4H-SiC, B(Si)–Al(Si) complex, 4H polytype, charge -1, Cs symmetry, local vibrational mode: the 3rd highest of 3, mostly of atoms other than the defect's B, in a phonon gap
functional: r2SCAN meta-GGA
remark: its lab check passed, but had no case like this
ω_harm: 702 1/cm
wavenumber ν̃ in the harmonic approximation (C-13 rather than C-12 at a site 1.60 Å away from the defect's B): 688 1/cm

the gas-phase dissociative ionization e⁻ + FeCp(CO)2 → Fe(CO)2⁺ + Cp + 2 e⁻
functional: B2GP-PLYP-D3(BJ)//ωB97X-D3(BJ)
remark: not checked against measurements; spin-contaminated
thermodynamic energy threshold E_thr at 0 K: 10.82 eV

SiBr2Cl2 adsorbed on Si-terminated NbSi2(10-12)
functional: RPBE//rev-vdW-DF2
remark: the same calculation in rev-vdW-DF2 missed its lab check
energy of adsorption (negative = exothermic): 0.25 eV
E_f (vs. HCl(g), SiH₄(g), HBr(g), H₂(g)): -2.43 eV

W₁₇O₄₇ in P2/m
functional: rev-vdW-DF2
remark: open d shells are described poorly without a U
mean atomic volume: 13.6 A^3/atom
lab value: volume = 13.41 Å³/atom (diffraction)

bixbyite In2O3 in Ia-3, Cu on In's site, charge 0, spin 1, on the In site with 6 O at a mean 2.18 Å, about S6 symmetry, nucleus: In with 6 O at 2.18 to 2.19 Å, 5.07 Å from the atom with the most spin, mean of 6 alike
functional: PBEsol on HSE06 geometries
e²Qq/h of ¹¹⁵In: 149 MHz
integrated spin magnetization in the atom's Voronoi volume: 0.000 electrons

wurtzite GaN containing 20.8 at.% boron relative to total cations, 0 GPa, Ga₃₈B₁₀N₄₈ quasirandom supercell, single configuration
functional: r²SCAN+rVV10
mass density ρ: 5.896 g/cm³
effective polar phonon wavenumber perpendicular to c: 600 1/cm
c-axis effective polar phonon wavenumber: 525 1/cm

hcp Pb in P6₃/mmc
functional: LAK
remark: not checked against measurements; the lattice has imaginary phonons at 295 K in one or more functionals
S_F, summed over both spins: 35.3 Å⁻²
v_F (Fermi-surface average): 13.5 ×10⁵ m/s
electronic density of states at the Fermi energy, N(E_F): 0.530 states/(eV atom)

Cl(ads) layer on Ni/Si-terminated NiSi(010) (unit cell with b < a < c), 1.16 nm² surface supercell
functional: harmonic free energies on r²SCAN+rVV10//rev-vdW-DF2
remark: not checked against measurements; rough, and ignores reactions
equilibrium surface coverage at 200 °C under 10 Pa of Cl₂: 10.4 per nm²
equilibrium surface coverage at 300 °C under 10 Pa of Cl₂: 10.4 per nm²
equilibrium surface coverage at 400 °C under 10 Pa of Cl₂: 10.4 per nm²

vapor-phase conversion of MoI₄ and Al(CH₃)₂Cl into MoClI₃ and Al(CH₃)₂I by exchange of ligands
functional: ωB97X-D3(BJ)
r(Mo–I) of the reacting bond in the first reactant: 2.53 angstrom
Mayer bond order in reactant 1 of the Mo–I bond involved in the reaction: 1.28
first reactant's Hirshfeld charge on molybdenum: 0.34 e
length of the aluminum–chlorine bond that reacts in the second reactant: 2.11 angstrom
Al–Cl Mayer bond order in the second reactant (reacting bond): 1.14
q(Al) (Hirshfeld, second reactant): 0.58 e

gas-phase reaction SiF3N(CH3)2 → SiF3N(CH2)(CH3) + H
functional: a collision-limit estimate on ωB97M(2)//PBE0-D3(BJ) with Lindemann falloff
remark: not checked against measurements
log10(k_max / s⁻¹) at 300 °C in 100 Pa N₂, with k_max an upper bound on the rate constant: -18.4

bare (110) face of molybdenum, bis(cyclopentadienyl)ruthenium adsorbed, 10 Pa gas pressure, 1.12 nm² cell
functional: transition-state theory on optB88-vdW//r²SCAN+rVV10
remark: not checked against measurements; crowded by its periodic images; the adsorbed molecule has a nearly broken bond
base-10 logarithm of the equilibrium fractional coverage of the intact adsorbate at 250 °C, without reactions: 0.0

Al(N(CH3)2)2Cp adsorbed on Al/Co-terminated CoAl(110)
functional: rev-vdW-DF2
remark: the program warned about an electronic state
d_min(Al–Co), adsorbate Al to surface Co: 2.45 angstrom
shortest Al-Al bond length at the adsorbate/surface interface: 2.61 angstrom
d_min(N–Co), adsorbate N to surface Co: 2.12 angstrom
d_min(C–Co), adsorbate C to surface Co: 2.05 angstrom
d_min(C–Al), adsorbate C to surface Al: 2.32 angstrom
longest aluminum-nitrogen bond length in the adsorbate: 1.92 angstrom